{"formula": "L12 Pt3Ni", "sg": "Pm-3m", "xc": "MACE-MPA-0 (machine-learned potential)", "mean atomic volume [Å³/atom]": 14.6}
{"formula": "YScInN3", "sg": "P3m1", "xc": "WC", "electron effective mass [mₑ]": 0.45}
{"formula": "MgGaAlSeS2Te", "sg": "P1", "xc": "HSE06 hybrid DFT", "formation energy per atom [eV/atom]": -1.00}
{"formula": "C15 LaRu2", "sg": "Fd-3m", "measured": "volume 19.10 Å³/atom (diffraction)", "xc": "r2SCAN meta-GGA", "mean atomic volume [Å³/atom]": 18.8}
{"formula": "silicon carbide", "sg": "I2_12_12_1", "measured": "SiC (3-layer polytype, F-43m): highest zone-centre phonon 795 cm⁻¹ (Raman)", "xc": "DFT (PBEsol)", "remark": "without LO-TO splitting", "highest Γ-point phonon frequency [cm⁻¹]": 864}
{"formula": "ScAgTe2", "sg": "P-42_1m", "xc": "DFT-LDA", "formation energy per atom [eV/atom]": -0.77}
{"formula": "Ba3Pd3Zn3CdSi2", "sg": "Cm", "xc": "MACE-MPA-0 (machine-learned potential)", "Hill shear modulus [GPa]": 15.93, "isotropic Young's modulus in the Voigt–Reuss–Hill (VRH) scheme [GPa]": 42.24, "Poisson's ratio (Hill)": 0.326, "aggregate compressional wave velocity V_P [km s⁻¹]": 3.207, "polycrystalline shear wave velocity [km s⁻¹]": 1.629, "Debye temperature from elastic constants [K]": 185.2}
{"formula": "ScAgPdIn", "sg": "F-43m", "xc": "MACE-MPA-0 (machine-learned potential)", "Hill shear modulus [GPa]": 27.28, "isotropic Young's modulus in the Voigt–Reuss–Hill (VRH) scheme [GPa]": 74.34, "single-crystal elastic constant C11 [GPa]": 148.4, "single-crystal elastic constant C12 [GPa]": 37.86, "single-crystal elastic constant C13 [GPa]": 84.32, "single-crystal elastic constant C33 [GPa]": 102.2}
{"formula": "BaGa5", "sg": "P6/mmm", "xc": "PET-OMat-S (machine-learned potential)", "formation energy per atom [eV/atom]": -0.27}
{"formula": "CsGaH4", "sg": "F-43m", "xc": "DFT (PBEsol)", "lowest optical phonon frequency at Γ (imaginary shown as negative) [cm⁻¹]": 76.88, "orientationally averaged electronic relative permittivity ε_r,∞": 2.819, "n_∞ (orientational average)": 1.679, "double refraction (n_e − n_o)": 0.000}
{"formula": "SrFe2F6", "sg": "P-31m", "xc": "PBEsol+DMFT", "largest long-lived d-shell local moment in the paramagnetic state [μB]": 3.920, "largest unscreened (instantaneous) d-shell local moment [μB]": 3.930}
{"formula": "ordered In0.25Al0.75Se", "sg": "P6_3mc", "xc": "PET-MAD-S 1.6+D3(BJ) (machine-learned potential)", "formation energy per atom [eV/atom]": -0.76}
{"formula": "RuSi4P4", "sg": "P1", "measured": "band gap 1.9 eV (powder, diffuse reflectance)", "xc": "PBEsol+DMFT", "theoretical band gap [eV]": 1.50}
{"formula": "TiPt2Se6", "sg": "P-3m1", "case": "at 4 GPa", "xc": "HSE06+D3(BJ)", "mean atomic volume [Å³/atom]": 18.8}
{"formula": "TiPdAu", "sg": "I4mm", "case": "-0.5% biaxial strain in the (110) plane", "xc": "r2SCAN meta-GGA", "lowest optical phonon frequency at Γ (imaginary shown as negative) [cm⁻¹]": 129.8}
{"formula": "TaMn4Pt", "sg": "F-43m", "xc": "r2SCAN meta-GGA", "density [g/cc]": 13.34, "mean NN distance [Å]": 2.440, "lattice parameter a [Å]": 6.670, "average distance from the Pt site to its 16 nearest neighbors [Å]": 2.790}
{"formula": "Zr5Ga", "sg": "P4/mmm", "xc": "HSE06 hybrid DFT", "formation energy per atom [eV/atom]": -0.15}
{"formula": "ZrAg2In", "sg": "P4mm", "xc": "HSE06 hybrid DFT", "formation energy per atom [eV/atom]": -0.11}
{"formula": "Rb2SCl6", "sg": "Fm-3m", "case": "+0.5% uniaxial strain along [111]", "xc": "HSE06+BSE", "binding energy of the first direct exciton [eV]": 1.040, "spectral position of the lowest-energy bright exciton [eV]": 2.410}
{"formula": "MgPb2S2Se", "sg": "I4/mmm", "xc": "DFT (PBEsol)", "harmonic mean of the directional hole effective masses [mₑ]": 0.358, "Hill shear modulus [GPa]": 21.34, "isotropic Young's modulus in the Voigt–Reuss–Hill (VRH) scheme [GPa]": 56.83, "single-crystal elastic constant C11 [GPa]": 97.71, "single-crystal elastic constant C12 [GPa]": 51.91}
{"formula": "MgLaCuP2", "sg": "P3m1", "xc": "PBEsol+D3(BJ)", "incompressibility [GPa]": 91}
{"formula": "AgMg2GaTe4", "sg": "I-42m", "xc": "HSEsol+SOC", "theoretical band gap [eV]": 1.79}
{"formula": "TaTiCo6", "sg": "P4/mmm", "xc": "MACE-MPA-0 (machine-learned potential)", "formation energy per atom [eV/atom]": -0.25}
{"formula": "CaPt4Ag", "sg": "F-43m", "xc": "DFT (PBEsol)", "lowest optical phonon frequency at Γ (imaginary shown as negative) [cm⁻¹]": 56.47, "electron-phonon coupling strength λ": 0.420, "electron mean free path at 300 K [nm]": 5.460}